Computed values

| compound | symmetry | case | experimental value | theory | remark | result |
|---|---|---|---|---|---|---|
| trigonal Nd<sub>3</sub>P<sub>2</sub>Te | P-3m1 | (10-12)-oriented surface | - | r2SCAN | - | work function φ 3.10 eV |
| orthorhombic SrAg<sub>2</sub>GeS<sub>4</sub> | I222 | - | SrAg2GeS4 (tetragonal Ag2BaGeS4 type, I-42m): band gap = 1.73 eV (powder, diffuse reflectance) | DD-r2SCANH with spin-orbit coupling | - | calculated VBM–CBM gap 1.83 eV |
| orthorhombic U<sub>3</sub>Ni<sub>4</sub>Si<sub>4</sub> | Immm | - | - | r2SCAN | - | volumetric mass density 9.65 g/cm3; energy above the convex hull of competing phases 36 meV per atom; cohesive energy 5.48 eV per atom; DOS at the Fermi level 0.99 per eV per atom |
| rhombohedral Sc<sub>3</sub>SbTe<sub>2</sub> | R-3m | - | - | r2SCAN | - | magnetic moment 0.00 μ_B/atom |
| orthorhombic ZnSiAsP | I2<sub>1</sub>2<sub>1</sub>2<sub>1</sub> | (012)-oriented surface | - | r2SCAN | - | γ<sub>surf</sub> 0.89 J m⁻² |
| chalcopyrite TlCuTe<sub>2</sub> | - | - | TlCuTe2 (phase not stated): band gap = 0.9 eV | HSE06 | without spin-orbit coupling | calculated VBM–CBM gap 0.09 eV |
| BaLu7Nb8C16 | P-1 | no spin | - | r2SCAN | - | volume 13.0 Å^3/atom |
| MgCdO2 | R-3m | - | - | RPA on RPBE's orbitals, for r2SCAN+rVV10's lowest face | - | surface energy γ (RPA) 0.86 J m⁻² |
| orthorhombic NaCu<sub>2</sub>NbS<sub>4</sub> | Ama2 | - | volume = 23.76 Å³/atom (293 K, diffraction) | r2SCAN+rVV10 | - | volume 22.5 Å^3/atom |
| monoclinic Cu<sub>2</sub>ZnSiTe<sub>2</sub>S<sub>2</sub> | C2 | - | - | HSE06 | - | calculated lowest direct bandgap 1.83 eV; calculated band-gap energy (incl. SOC) 1.71 eV |
| triclinic YPS<sub>4</sub> | P-1 | - | - | rev-vdW-DF2 | - | volumetric mass density 2.93 g/cm3; energy above the convex hull of competing phases 13 meV per atom |
| tetragonal Zr<sub>8</sub>Si<sub>7</sub>O<sub>28</sub>(SeO<sub>4</sub>) | I-4 | no spin | - | PBE0 | - | heat of formation -3.02 eV per atom |
| monoclinic Bi<sub>11</sub>CrF<sub>36</sub> | C2 | (001)-oriented surface | - | r2SCAN | - | γ<sub>surf</sub> 0.31 J m⁻² |
| CaZn2Al2 | I4/mmm | - | - | r2SCAN | - | modulus of rigidity (G) 43 GPa; Young's modulus 106 GPa |
| 10H-ZnS | - | (11-20)-oriented surface | - | r2SCAN | - | adsorption energy of the undissociated H<sub>2</sub> molecule with the r²SCAN meta-GGA -0.07 eV |
| rhombohedral MgCdTeSe | R3m | - | - | HSE06+D3 | - | heat of formation -0.88 eV per atom |
| orthorhombic RbSn<sub>3</sub>As<sub>3</sub> | Pnma | - | - | HSEsol | - | volume 29.8 Å^3/atom |
| orthorhombic La<sub>2</sub>Rh<sub>4</sub>Sb<sub>3</sub> | Cmce | (101)-oriented surface, slab: large | - | RPBE | - | E<sub>ads</sub>(N) from RPBE -0.27 eV; E<sub>ads</sub>(O) from RPBE -1.67 eV; RPBE adsorption energy difference E<sub>ads</sub>(N) − E<sub>ads</sub>(O) 1.393 eV |
| orthorhombic Ta<sub>3</sub>AlN | Cmcm | (130)-oriented surface | - | r2SCAN | - | ΔE_F* (r2SCAN) -1.753 eV |
| rhombohedral InSiSe<sub>3</sub> | R-3 | neutral V<sub>Se</sub> | - | HSE06+D3 | - | net moment change per monovacancy (ΔM<sub>vac</sub>) 0.00 μB |
| tetragonal In<sub>3</sub>AlP<sub>4</sub> | I-42m | (211)-oriented surface | - | r2SCAN | - | γ<sub>surf</sub> 0.95 J m⁻² |
| orthorhombic NbPt<sub>3</sub> | Pmmn | (100)-oriented surface | - | PBEsol | - | γ<sub>surf</sub> 2.11 J m⁻² |
| tetragonal Sc<sub>2</sub>Ni<sub>2</sub>Sn | P4/mbm | (100)-oriented surface, no spin | - | r2SCAN | - | γ<sub>surf</sub> 1.54 J m⁻² |
| monoclinic Tl<sub>3</sub>(CO<sub>3</sub>)F | P2<sub>1</sub> | - | - | r2SCAN+rVV10 | - | hole polaron level above the VBM 1.34 eV; STH binding energy 0.56 eV |